Simulation summary

I6Sr2Zn (space group No. 7) | r2SCAN | mean atomic volume 45.9 Å³/atom
Fe3Sn4V3 (space group No. 8) | r2SCAN | formation energy from the elements 0.02 eV/atom
Hf3ZnC2 (space group P63/mmc) | r2SCAN | formation energy from the elements -0.80 eV/atom
CoNaO4Ta (space group No. 60) | r2SCAN+U | mean atomic volume 11.9 Å³/atom
Mo6N9Ni2 (space group No. 193) | r2SCAN | B0 272 GPa
CaGe4In3 (space group No. 164) | r2SCAN | formation energy from the elements -0.14 eV/atom
TiWN3 (space group R32) | r2SCAN | formation energy from the elements -0.90 eV/atom
Al2Au3Ga4 (space group No. 71) | r2SCAN | net spin moment 0.00 Bohr magnetons per atom
MgO4SiV (space group No. 74), (001) surface | r2SCAN+U (remark: may be polar) | surface energy 1.41 J/m2
chalcopyrite AgInS2 (space group No. 122) | r2SCAN+rVV10 | modulus of elasticity in shear 13 GPa | elastic modulus (E) 38 GPa
Sc3VO (space group P4/mmm) | PBEsol+DMFT at 600 K with a fixed double counting, paramagnetic | band gap of the paramagnetic state from DMFT 0.0 eV | equal-time local moment from DMFT 3.06 μB | long-time local moment from DMFT 2.64 μB
HfO6Pd2 (space group No. 31) | r2SCAN | formation energy from the elements -1.54 eV/atom
CaCu3O12Os4 (space group No. 204) | r2SCAN+U | B0 237 GPa
Cu2In2O5 (space group No. 33) | r2SCAN+U | maximum local magnetic moment 0.67 μB | magnetic polarization J 0.00 T | FM stabilisation energy against the most favourable competing order -1 meV per magnetic atom
FeMg2O6Ru (space group No. 146) | r2SCAN+U | maximum local magnetic moment 3.85 μB | magnetic polarization J 0.23 T | FM stabilisation energy against the most favourable competing order -183 meV per magnetic atom
B6Bi2O9 (space group No. 5) | r2SCAN+rVV10 | modulus of elasticity in shear 28 GPa | elastic modulus (E) 68 GPa
GeN3Ta (space group No. 166) | r2SCAN | mass per unit volume 7.83 g cm⁻³ | formation energy with respect to competing phases 116 meV atom⁻¹ | cohesive energy 5.88 eV/atom
YPO4 (space group P-4m2) | r2SCAN | mean atomic volume 15.9 Å³/atom; vs experiment: YPO4 (I41/amd): volume 11.94 Å³/atom (diffraction)
DyFe6Ga6 (space group No. 71) | r2SCAN (remark: 4f moments left out) | net spin moment 1.01 Bohr magnetons per atom
CoIn2Rh (space group No. 225) | r2SCAN | maximum local magnetic moment 1.54 μB | magnetic polarization J 0.00 T | spin polarization ratio at the Fermi energy (absolute value) 0.00 % | FM stabilisation energy against the most favourable competing order -72 meV per magnetic atom
F6NbZn (space group No. 14) | r2SCAN | mean atomic volume 11.4 Å³/atom
Fe2(S2)(SO4)2·22H2O (space group No. 2) | r2SCAN+rVV10 | modulus of elasticity in shear 7 GPa | elastic modulus (E) 19 GPa
AgBaTa (space group No. 164) | r2SCAN | mass per unit volume 6.95 g cm⁻³ | formation energy with respect to competing phases 325 meV atom⁻¹ | cohesive energy 4.14 eV/atom | N(EF) 0.79 per eV per atom
CrO6Pt2Ti (space group No. 157) | r2SCAN+U | mean atomic volume 10.9 Å³/atom